orthorhombic Al$_8$CuNiIr$_2$ (C222); SevenNet-0 (machine-learned potential); K$_0$: 103 GPa
rhombohedral TiBiO$_3$ (R3m); MACE-MPA-0 (machine-learned potential); K$_0$: 107 GPa
TaMo (Cmmm); DFT-r2SCAN; K$_0$: 236 GPa
Si (Ia-3); DFT-PBEsol; K$_0$: 92 GPa [measured: bulk modulus = 117 GPa (Si-III (bc8), pressure derivative fixed at 5, compression)]
cristobalite-type AlPO$_4$ (I$\bar{4}$); DFT-r2SCAN; K$_0$: 21 GPa [measured: AlPO4 (berlinite, P3121): bulk modulus = 29.3 GPa (298 K, adiabatic, constant electric field)]
tetragonal CuCoTi$_2$ (P4/mmm); PET-OMat-S (machine-learned potential); K$_0$: 141 GPa
Pt3Ni3Al2 (Pmmm); PET-OMat-S (machine-learned potential); K$_0$: 199 GPa
CaHfAs2 (R-3m); rev-vdW-DF2; K$_0$: 75 GPa
zincblende Si$_{0.5}$Ge$_{0.5}$ (F$\bar{4}$3m); DFT-PBE; K$_0$: 74 GPa
Al (Fm-3m); MACE-MPA-0 (machine-learned potential); K$_0$: 82 GPa [measured: bulk modulus = 70 GPa (approximate)]
cubic GaS (Fm$\bar{3}$m); PBE+D3(BJ); K$_0$: 79 GPa [measured: GaS (P63/mmc): bulk modulus = 37 GPa]
monoclinic Pt$_3$RhO$_8$ (P2/m); MACE-MPA-0 (machine-learned potential); K$_0$: 172 GPa
trigonal Al$_3$As$_2$Sb (P3m1); DFT-PBE; K$_0$: 59 GPa
hexagonal YDy (P$\bar{6}$m2); PET-OMat-S (machine-learned potential); K$_0$: 36 GPa
trigonal SnSi$_4$C$_3$Ge$_2$ (P3m1); PET-MAD-S 1.6 (machine-learned potential); K$_0$: 119 GPa
rock-salt GaTe (Fm-3m); DFT (LDA); K$_0$: 60 GPa [measured: GaTe (C2/m): bulk modulus = 36.1 GPa (high-pressure diffraction)]
tetragonal MnNaP (P4/nmm); MACE-MPA-0 (machine-learned potential); K$_0$: 38 GPa
trigonal B$_2$AsSb (P3m1); DFT-PBEsol; K$_0$: 119 GPa
trigonal ordered HfS$_{1.8}$Se$_{0.2}$ (P3m1); MACE-MPA-0+D3(BJ) (machine-learned potential); K$_0$: 43 GPa
trigonal Ni$_2$CoGe$_6$ (P$\bar{3}$m1); SevenNet-0 (machine-learned potential); K$_0$: 107 GPa
HfTiVN3 (P-3m1), P-3m1 order with 33% unlike pairs; PET-MAD-S 1.6 (machine-learned potential); K$_0$: 256 GPa
rhombohedral ordered SnSe$_{0.5}$Te$_{0.5}$ (R$\bar{3}$m); DFT-PBEsol; K$_0$: 51 GPa
β-HgS (F-43m); PET-OMat-S (machine-learned potential); K$_0$: 47 GPa [measured: HgS (cinnabar, P3121): bulk modulus = 19.4 GPa (diamond-anvil powder XRD)]
monoclinic Sc$_3$GdO$_6$ (Cm); MACE-MPA-0 (machine-learned potential); K$_0$: 111 GPa
rhombohedral Sn$_2$ZnCdO$_6$ (R3); DFT-PBEsol; K$_0$: 148 GPa
Hg5S3Se2 (Cm); PET-OMat-S (machine-learned potential); K$_0$: 45 GPa
orthorhombic IrTaSi$_2$ (Pmn2$_1$); PET-MAD-S 1.6 (machine-learned potential); K$_0$: 213 GPa
ε-InSe; PBEsol+D3(BJ); K$_0$: 36 GPa [measured: InSe (γ, R3m): bulk modulus = 24 GPa (single crystal, single-crystal XRD)]
In2BSb3 (I-4m2); PET-OMAD-S (machine-learned potential); K$_0$: 55 GPa
orthorhombic STiO$_4$ (Cmmm); PET-MAD-S 1.6 (machine-learned potential); K$_0$: 172 GPa
monoclinic Al$_3$Ga$_2$InP$_6$ (Pm); MACE-MPA-0 (machine-learned potential); K$_0$: 86 GPa
rock-salt LuS (Fm-3m); PET-MAD-S 1.6 (machine-learned potential); K$_0$: 105 GPa